Crystal  Space group  Case  Functional  Remark  Result  lab value
Ca2Mg3Ag  R-3m, #166  -  PBEsol  -  K0 37 GPa  -
Y6WO12  R-3, #148  -  HSE06  -  computed Eg (direct) 4.635 eV  -
Sr4TiSnO8  C2/m, #12  -  r2SCAN+D3(BJ)-ATM  -  orientationally averaged electronic relative permittivity εr,∞ 4.003; orientationally averaged refractive index in the long-wavelength limit 2.001  -
Ag3AlGa2O6  C2/m, #12  under uniaxial strain of +2% in the [001] direction, other dimensions fixed  mBJ  -  computed Eg (direct) 1.944 eV  -
hexagonal La2O3  P-3m1  +5.4% shear strain between [1-100] and [0001]  PBEsol  -  computed band gap Eg 3.7 eV  unstrained La2O3 (P-3m1): band gap = 5.4 eV (single crystal, optical absorption edge)
Ta3AuZn2  P4/mmm, #123  -  PBEsol  -  elastic constant C33 255.9 GPa; elastic constant C44 133.4 GPa; ν_VRH 0.310; longitudinal acoustic velocity (polycrystalline average) 4.418 km s⁻¹; aggregate shear-wave velocity VS 2.319 km s⁻¹; Debye temperature from elastic constants 306.9 K  -
SnPbSeTe  P63mc  on the lattice of SnCdSeTe  r2SCAN+rVV10  without LO-TO splitting  highest-frequency Γ mode without LO–TO splitting 185 cm-1  -
MgHg3S2Te2  R3m, #160  -  r²SCAN  -  a-axis lattice constant 4.401 angstrom; lattice parameter c 43.14 angstrom; crystallographic density Dx 6.508 g/cm3; average nearest-neighbor distance 2.644 angstrom  -
wurtzite beryllium telluride  P63mc, #186  biaxial ε∥ = +1.5%, (11-20) plane  HSE06  -  volume per atom 23 Å³/atom  -
WO3  P-421m  -2.25% biaxial strain in the (100) plane  PET-OMat-S (machine-learned potential)  doubtful; without LO-TO splitting  highest-frequency Γ mode without LO–TO splitting 995 cm-1  -
TaNbWSi6  P2, #3  -  PBEsol  -  computed band gap Eg 0.0 eV  -
Ga2S2Te  Cc  +1.5% uniaxial strain along [100]  PBEsol  -  volume per atom 25 Å³/atom  -
BaLa2O4  Fd-3m, #227  -  r²SCAN  -  crystallographic density Dx 5.510 g/cm3; average nearest-neighbor distance 2.471 angstrom; a-axis lattice constant 10.49 angstrom; ⟨d⟩ from the La site to its 6 NNs 2.450 angstrom  -
LuCoPO  P4/nmm, #129  biaxial ε∥ = +0.75%, (001) plane  r²SCAN  -  magnetic moment per atom 0.1 μB/atom  -
MgBeH2F2  C2, #5  -  AFQMC  -  cohesive energy 3.744 eV per atom  -
LuNiAs  P63/mmc, #194  -  PBEsol  -  K0 124 GPa  -
CsKRb2Te2  P-3m1, #164  -  PET-OMAD-S (machine-learned potential)  -  K0 14 GPa  -
TaNbCo4Al6  I4/mmm  -  HSE06  -  volume per atom 13 Å³/atom  -
vacancy-ordered double perovskite Rb2PtCl6  Fm-3m  -  HSE06@PBE  -  computed Eg (direct) 3.245 eV  -
LiTa3O8  C2/c, #15  -  LDA  doubtful: it includes the strain energy of another functional's geometry  heat of formation -3.2 eV per atom  -
LuFCl2  C2/c, #15  -  PBEsol  -  volume per atom 19 Å³/atom  -
Ba2LuPdO6  Fm-3m, #225  -  r²SCAN  -  crystallographic density Dx 7.641 g/cm3; average nearest-neighbor distance 2.188 angstrom; a-axis lattice constant 8.276 angstrom; ⟨d⟩ from the Lu site to its 6 NNs 2.157 angstrom  -
GaSn2  C2/m, #12  -  PET-OMat-S (machine-learned potential)  -  softest optical mode frequency at q = 0 (negative if unstable) 17.93 cm-1  -
LaCu4In  Cmmm, #65  -  PBEsol+D3(BJ)  doubtful: it includes the strain energy of another functional's geometry  heat of formation -0.1 eV per atom  -